Nb2O5 (P2/m, monoclinic), uniaxial [010] strain of -1%
functional: PBE
hole effective mass (harmonic mean over directions): 1.905 m₀
E(ε) − E(0): 1.571 meV per atom
uniaxial tensile stress (negative in compression): -3.586 GPa

lanarkite-type Pb2MoO5, uniaxial [010] strain of -1%
functional: PBE
hole effective mass (harmonic mean over directions): 2.316 m₀
E(ε) − E(0): 0.342 meV per atom
uniaxial tensile stress (negative in compression): -0.507 GPa

ZrSiC2 (R3m, rhombohedral)
functional: PBEsol
mean atomic volume: 13 Å³/atom

Li2NbOsO6 (R-3, rhombohedral)
functional: PBEsol
a-axis length: 5.135 angstrom
c-axis length: 13.61 angstrom
density: 6.298 g/cm³
mean nearest-neighbor separation: 1.957 angstrom

Li5F3Cl2 (R-3m), at 1.5 GPa
functional: PBEsol
electron effective mass: 0.73 m₀

Sn3SiO8 (Pmmm, orthorhombic)
functional: r2SCAN
theoretical VBM–CBM gap: 1.5 eV

SnSi3Ge4 (P3m1)
functional: r²SCAN+rVV10
remark: doubtful: it includes the strain energy of another functional's geometry
enthalpy of formation: 0.1 eV atom⁻¹

LiLaVAs2 (Pmmm), spins alternating (001) planes
functional: WC
remark: doubtful: it includes the strain energy of another functional's geometry
energy relative to the solution obtained from ferromagnetic initial spins: 27.26 meV per V atom

GaAl3N4 (Pm, monoclinic), +2.25% equibiaxial strain in (001)
functional: SevenNet-0 (machine-learned potential)
mean atomic volume: 11 Å³/atom

InGaN2 (Pna21)
functional: r2SCAN
theoretical minimum direct band gap: 0.843 eV
experiment: In0.5Ga0.5N (alloy, wurtzite, P63mc): band gap = 1.75 eV (film, 295 K, optical absorption)

Sc2GaAlO6 (P-6m2, hexagonal), uniaxial [11-20] strain of -2.4%
functional: MACE-MPA-0 (machine-learned potential)
mean atomic volume: 11 Å³/atom

CuZnO2 (P-4m2)
functional: PBEsol+D3(BJ)
N(E) within ~0.2 eV of EF: 0.588 states/eV per atom

Mg2V3O8 (P31c, trigonal)
functional: r2SCAN
net spin moment: 0.2 μ_B/atom

Al4TeSe2S, sheet
functional: r2SCAN
electron effective mass: 0.44 m₀

Bi4AsO4Br (C2/m, monoclinic), uniaxial [100] strain of -1%
functional: PBE
mean atomic volume: 20 Å³/atom

Sn3GeSi8 (Cm)
functional: PBEsol
mean atomic volume: 23 Å³/atom